DFT results

Ba2Se6SnTi (Fm-3m)
functional: HISS
computed band gap: 0.00 eV

PtWZr6 (I4/mmm), -2.4% axial strain along [110] at fixed cross-section
functional: GAM
computed band gap: 0.00 eV

BiCd2In (P4/mmm)
functional: r2SCAN+D3(BJ)-ATM
computed band gap: 0.00 eV

As6Ga5In (P3m1)
functional: B3LYP
computed band gap: 1.09 eV

Co10GeSi (Imm2)
functional: N12
computed band gap: 0.00 eV

GaLaSe2 (Pmc2_1)
functional: DFT-HSE06
computed band gap: 0.96 eV

BaO6Sr2Zn3 (C2)
functional: DFT-HSE06
computed band gap: 3.82 eV

BrPb2Sb (R-3m)
functional: DFT (LDA)
computed band gap: 0.00 eV

InVO4 (Cmcm)
functional: SOGGA11-X
computed band gap: 6.99 eV

Al2GaIn2N5 (R3m), under uniaxial strain of -1% in the [1-100] direction
functional: DFT-HSE06
computed band gap: 1.90 eV

Hf3S6Se4Zr2 (P3m1), P = 2 GPa
functional: MGGAC
computed band gap: 0.75 eV

Mg2CoZnCu2 (C2/m)
functional: DFT-HSE06
computed band gap: 0.00 eV

Mg2PbSe4Sn (Pmm2)
functional: DFT-PBEsol
computed band gap: 0.59 eV

AgIr2Zn4 (Cmmm)
functional: DFT-HSE06
computed band gap: 0.00 eV

BaTiTa2O8 (C2/m), on the lattice of BaTiV2O8
functional: DFT-HSE06
computed band gap: 4.68 eV

AuGeY (P6_3mc)
functional: DFT-HSE06
computed band gap: 0.00 eV
experiment: band gap = 0 eV (a metal, no gap)